formula, symmetry, case, measured, theory, result
MgSnN2, P3m1, -, -, DFT-PBE, cell length a 3.453 angstrom; unit-cell edge length c 5.596 angstrom; mass density 4.916 g/cc; average nearest-neighbor distance 2.066 angstrom; avg. distance from Sn to its 4 NNs 2.122 angstrom
TiWO5, Pmm2, -, -, DFT-PBE, cell length a 3.759 angstrom; b-axis length 7.414 angstrom; unit-cell edge length c 6.136 angstrom; mass density 6.054 g/cc; average nearest-neighbor distance 1.881 angstrom; avg. distance from Ti to its 4 NNs 1.913 angstrom
ordered Mg0.75Zn0.25S, Pm-3m, -, -, DFT-PBEsol, cell length a 5.140 angstrom; mass density 3.259 g/cc; average nearest-neighbor distance 2.570 angstrom; avg. distance from S to its 6 NNs 2.570 angstrom
rhombohedral perovskite potassium niobate, -, "Cd-for-K substitution, site fraction 1/7", -, DFT-PBEsol, cell length a 5.630 angstrom; unit-cell edge length c 6.915 angstrom; mean dopant–neighbour distance over the 12 closest atoms 2.793 angstrom; volume change per atom -1.376 %
Ti4AlSi3, Pm, "Ga-for-Si substitution (site 2 of 3), 16.7% Ga doping", -, DFT-r2SCAN, cell length a 5.083 angstrom; b-axis length 3.657 angstrom; unit-cell edge length c 6.660 angstrom; mean dopant–neighbour distance over the 9 closest atoms 2.624 angstrom; volume change per atom 1.335 %
ordered Cd0.75Hg0.25S0.5Se0.5, Cm, -, -, DFT-PBE, cell length a 15.89 angstrom; b-axis length 4.305 angstrom; unit-cell edge length c 7.454 angstrom; mass density 5.602 g/cc; average nearest-neighbor distance 2.613 angstrom; interaxial angle β in the conventional cell 117.9 °
Cd3HgS4, Amm2, "Al substituting for Hg, 1 in 4", -, DFT-r2SCAN, cell length a 4.185 angstrom; b-axis length 8.308 angstrom; unit-cell edge length c 11.69 angstrom; mean dopant–neighbour distance over the 4 closest atoms 2.277 angstrom; volume change per atom -0.876 %
ordered Ge0.1Si0.9, R3m, -, -, DFT (LDA), cell length a 3.841 angstrom; unit-cell edge length c 46.93 angstrom
HfTa2Nb2C5, Cm, -, -, DFT-r2SCAN, cell length a 5.518 angstrom; b-axis length 3.186 angstrom; unit-cell edge length c 13.12 angstrom
TiZrCN, R3m, -, -, DFT-r2SCAN, cell length a 3.169 angstrom; unit-cell edge length c 15.50 angstrom
TiO2-II, Pbcn, "F substituting for O, 1 in 16", -, DFT-PBE, cell length a 4.595 angstrom; b-axis length 5.584 angstrom; unit-cell edge length c 4.971 angstrom; mean dopant–neighbour distance over the 3 closest atoms 2.139 angstrom; volume change per atom 1.252 %
Ta2NbN3, P-6m2, "P-for-N substitution (next to 3 Nb and 3 Ta), site fraction 1/12", -, DFT-PBE, cell length a 2.993 angstrom; unit-cell edge length c 8.796 angstrom; mean dopant–neighbour distance over the 6 closest atoms 2.356 angstrom; volume change per atom 3.974 %
Al4P3As, R3m, -, -, DFT-PBE, cell length a 3.932 angstrom; unit-cell edge length c 38.53 angstrom; mass density 2.663 g/cc; average nearest-neighbor distance 2.393 angstrom; shortest nearest-neighbor distance 2.383 angstrom
ordered Sb2Se0.5Te2.5, C2/m, -, -, PBE+D3(BJ), cell length a 7.326 angstrom; b-axis length 4.233 angstrom; unit-cell edge length c 19.86 angstrom
InGaNAs, R3m, -, -, DFT-PBEsol, cell length a 3.616 angstrom; unit-cell edge length c 19.81 angstrom; mass density 6.075 g/cc; average nearest-neighbor distance 2.238 angstrom; shortest nearest-neighbor distance 2.137 angstrom
calcite-type InBO3, R-3c, "Hg substituting for B, 1 in 8", -, DFT-PBE, cell length a 4.985 angstrom; unit-cell edge length c 15.86 angstrom; mean dopant–neighbour distance over the 3 closest atoms 2.031 angstrom; volume change per atom 4.567 %
A15 Mo3Al, -, "Mn-for-Al substitution, 12.5% Mn doping", -, DFT-PBE, cell length a 4.968 angstrom; mean dopant–neighbour distance over the 12 closest atoms 2.764 angstrom; volume change per atom -0.079 %
BaMo6S8, R-3, -, "a = 9.277, c = 11.793 Å (177 K, diffraction)", DFT-r2SCAN, cell length a 9.367 angstrom; unit-cell edge length c 11.85 angstrom
rhombohedral ZnIn2S4, R3m, "Sb substituting for S (next to 3 In), 6.25% Sb", -, r2SCAN+D3(BJ), cell length a 3.850 angstrom; unit-cell edge length c 37.69 angstrom; mean dopant–neighbour distance over the 3 closest atoms 2.883 angstrom; volume change per atom 1.621 %
R8 silicon, -, -, "Si (diamond, Fd-3m): density = 2.34 g/cm³ (theoretical (fully dense))", DFT-r2SCAN, cell length a 9.421 angstrom; unit-cell edge length c 5.664 angstrom; mass density 2.571 g/cc; average nearest-neighbor distance 2.352 angstrom; smallest separation between two non-hydrogen atoms 2.344 angstrom
La2O2Se (lanthanum oxyselenide), P-3m1, -, "a = 4.07, c = 7.124 Å (hexagonal La2O3 type)", DFT-PBEsol, cell length a 4.047 angstrom; unit-cell edge length c 7.094 angstrom
GaAlS3, C2/m, "Ge-for-Ga substitution, 16.7% Ge doping", -, DFT-PBE, cell length a 15.57 angstrom; b-axis length 3.646 angstrom; unit-cell edge length c 7.137 angstrom; mean dopant–neighbour distance over the 4 closest atoms 2.395 angstrom; volume change per atom 0.836 %
ordered Sb2S1.5Se0.5Te, -, "Pb-for-Sb substitution (site 3 of 4) in a sheet, site fraction 1/16", -, DFT-PBEsol, cell length a 4.001 angstrom; b-axis length 6.974 angstrom; thickness between the outermost atoms 7.073 angstrom; mean dopant–neighbour distance over the 6 closest atoms 3.072 angstrom; relative change in area per atom -0.063 %
TiGeSi, F222, -, -, DFT-PBEsol, cell length a 4.880 angstrom; b-axis length 8.365 angstrom; unit-cell edge length c 8.629 angstrom; mass density 5.604 g/cc; average nearest-neighbor distance 2.573 angstrom; shortest nearest-neighbor distance 2.572 angstrom
ordered In0.25Ga0.75As, Cm, -, -, DFT-PBEsol, cell length a 7.059 angstrom; b-axis length 4.075 angstrom; unit-cell edge length c 26.84 angstrom
Cr3Se4, C2/m, -, "b = 3.607 Å (diffraction, on the paper's own axes), density = 5.818 g/cm³ (monoclinic, NiAs-related, X-ray density, X-ray diffraction)", DFT-PBEsol, cell length a 12.94 angstrom; b-axis length 3.591 angstrom; unit-cell edge length c 6.302 angstrom; mass density 6.022 g/cc; average nearest-neighbor distance 2.496 angstrom; interaxial angle β in the conventional cell 117.3 °
InGaScSb3, I4mm, "Hg-for-In substitution, site fraction 1/5", -, DFT-r2SCAN, cell length a 4.024 angstrom; unit-cell edge length c 20.03 angstrom; mean dopant–neighbour distance over the 5 closest atoms 3.040 angstrom; volume change per atom -0.330 %
ordered Al0.75In0.25N, Pm-3m, -, -, DFT (LDA), cell length a 4.224 angstrom
NbWS3Se, P3m1, "Sb-for-W substitution, site fraction 1/4", -, PBE+D3(BJ), cell length a 3.338 angstrom; unit-cell edge length c 11.99 angstrom; mean dopant–neighbour distance over the 6 closest atoms 2.638 angstrom; volume change per atom 3.902 %
ordered In0.5Ga0.25Al0.25Sb, P-42m, -, -, DFT-PBE, cell length a 6.418 angstrom; unit-cell edge length c 6.454 angstrom
HfTe2 (hafnium ditelluride), Fd-3m, -, -, DFT-r2SCAN, cell length a 11.54 angstrom; mass density 7.493 g/cc; average nearest-neighbor distance 2.897 angstrom; shortest nearest-neighbor distance 2.897 angstrom
In4Sb3As, P-43m, "Pb substituting for In, 1 in 16", -, DFT-r2SCAN, cell length a 6.477 angstrom; mean dopant–neighbour distance over the 4 closest atoms 2.916 angstrom; volume change per atom 1.215 %